First-principles data

Formula	Symmetry	Method	Mean atomic volume [Å³ per atom]	lab value
spinel MnO4V2	-	revPBE	11.2	volume = 11.04 Å³/atom (diffraction)
CeS	Fm-3m	MACE-MPA-0 (a learned potential that was trained on PBE), at its own relaxed structure and not DFT's	23.1	volume = 24.11 Å³/atom (diffraction)
Cs2HgSe2	Pbam, orthorhombic	MS2	41.7	volume = 39.83 Å³/atom (100 K, diffraction)
β-AuTi3	Pm-3n, cubic	vdW-DF3-opt2	16.2	volume = 16.54 Å³/atom (diffraction)
tetragonal thallium monoselenide	-	revPBE+D3	27.9	volume = 28.02 Å³/atom (diffraction)
K3Cu3Th2S7	Cmcm	r²SCANh	23.7	K3Cu3Th2S7 (Pbcn): volume = 23.32 Å³/atom (273 K, diffraction)
CdCl2-type nickelous chloride	-	r²SCAN0	21.2	volume = 20.31 Å³/atom (diffraction)
nickel hexathiohypodiphosphate	C2/m, monoclinic	LAK	20.0	-